First-principles data

ordered W0.75Mo0.25O3 in R-3 by PBEsol -> E_f -2.2 eV/atom
InTeI, sheet, +3% uniaxial strain along a shortest lattice vector by HSE06@PBE -> electron affinity χ 4.2 eV
SiO2 in C2221 by LDA -> E_f -3.1 eV/atom [expt.: SiO2 (alpha quartz, P3121): formation enthalpy = -910.94 kJ/mol]
ordered Sc0.5In0.5N in C2/m, under biaxial strain of +0.8% in the (001) plane by PBE -> average volume per atom 12 Å³/atom
Ge4S2SeTe in Pm, under biaxial strain of +1% in the (001) plane by LDA -> calculated direct band gap 0.512 eV
NiPdSi in F-43m by PBE -> E_f -0.2 eV/atom
CuAu-I Ga0.5Al0.5As, under biaxial strain of -1.5% in the (001) plane, other dimensions fixed by PBEsol+D3 (remark: doubtful) -> CBM effective mass 0.07 m_0
tetragonal AgI, under biaxial strain of +3% in the (001) plane, other dimensions fixed by PBE+D3(BJ) -> lowest q = 0 optical phonon frequency ν_opt (minus sign if imaginary) 15.71 cm^-1
BiSb3Se3Te3, nanosheet, ε_yy = +3%, other strain components zero, y in-plane and ⊥ shortest lattice vector by r2SCAN (remark: doubtful) -> electron affinity χ 4.8 eV
Y3Sc2InN6 in Cm by PBEsol -> lattice constant a 17.14 angstrom, lattice parameter b 3.332 angstrom, length of lattice vector c 5.789 angstrom, mass per unit volume 5.920 g/cm³, mean nearest-neighbor separation 2.304 angstrom, conventional unit cell angle β 109.5 degrees
MgSe in P6_3mc by PBE -> CBM effective mass 0.19 m_0
CoNa2O4Si in C2/m by PBEsol -> net magnetic moment μ 0.4 μ_B/atom
NaPb3 in P4/mmm, -0.75% biaxial strain in the (110) plane by r2SCAN -> lattice constant a 4.843 angstrom, length of lattice vector c 4.969 angstrom, mass per unit volume 9.187 g/cm³, mean nearest-neighbor separation 3.391 angstrom, minimum first-shell coordination distance d_min of Na 3.391 angstrom, maximum first-shell bond length around sodium 3.469 angstrom
CoIrRu in Imm2 by optB88-vdW -> density of electronic states g(E) within roughly 0.2 eV on either side of the Fermi level 1.167 states/eV per atom, mean Fermi velocity ⟨v_F⟩ 3.693 10⁵ m/s, electron spin polarization in an energy window around E_F -14.21 %, maximum local spin moment 0.679 Bohr magnetons
6H-SiC in P63mc, started as P63mc by PBE+D3 -> ΔE (vs. Pmma phase) -810.0 meV per atom
ordered Mg0.5Zn0.5O in R-3m, under biaxial strain of +2% in the (0001) plane by PBE -> average volume per atom 10 Å³/atom
Al4P3As in Amm2 by PBEsol -> E_f -0.5 eV/atom
Al2GaInN4 in Pm by HSE06@PBE -> calculated energy band gap 2.9 eV
Cu2NiZn in P4/mmm, under biaxial strain of +1% in the (001) plane by PBEsol -> density of electronic states g(E) within roughly 0.2 eV on either side of the Fermi level 0.281 states/eV per atom, mean Fermi velocity ⟨v_F⟩ 6.462 10⁵ m/s, E_strain 1.315 meV per atom, mean biaxial stress (tension positive) 1.860 GPa
CoK2O4Ti in Pmm2, at 4 GPa by PBEsol -> average volume per atom 11 Å³/atom
CrLa2O6 in I-42m by PBEsol -> E_f -2.9 eV/atom
AgCuIn4 in I422, uniaxial [001] strain of +3%, laterally clamped by r2SCAN+D3(BJ) (remark: doubtful) -> E_strain 4.810 meV per atom
Co2MoNiSi8 in R3m by SevenNet-l3i5 (machine-learned potential) -> E_f -0.4 eV/atom
IK, nanosheet, at the lattice parameters of TlI by PBE -> electron affinity χ 1.8 eV
CdAl4 in R-3m by PBE -> density of electronic states g(E) within roughly 0.2 eV on either side of the Fermi level 0.422 states/eV per atom
AuInMnNi in P4/nmm by LDA (remark: doubtful: it includes the strain energy of another functional's geometry) -> energy relative to the F-43m ordering 4.177 meV per atom
MgO in F-43m by LDA -> E_f -2.9 eV/atom [expt.: MgO (Fm-3m): formation enthalpy = -601.7 kJ/mol, or -3.118 eV/atom (298 K, Kubaschewski thermochemical tables)]
MgO2Sn in P4mm by MACE-MPA-0 (machine-learned potential) (remark: doubtful: it includes the strain energy of another functional's geometry) -> E_f -1.9 eV/atom
Al2InP3 in P3m1 by r2SCAN -> calculated energy band gap 1.6 eV
CdGeO7Si2 in C2 by SevenNet-0 (machine-learned potential) -> lowest q = 0 optical phonon frequency ν_opt (minus sign if imaginary) 37.20 cm^-1
N5Ta4W in P-6m2, uniaxial strain ∥ [0001]: +2% by WC -> calculated energy band gap 0.0 eV
AgInS2 in P3m1 by PET-OMat-S (machine-learned potential) -> average volume per atom 26 Å³/atom [expt.: AgInS2 (R-3m): volume = 19.76 Å³/atom (diffraction)]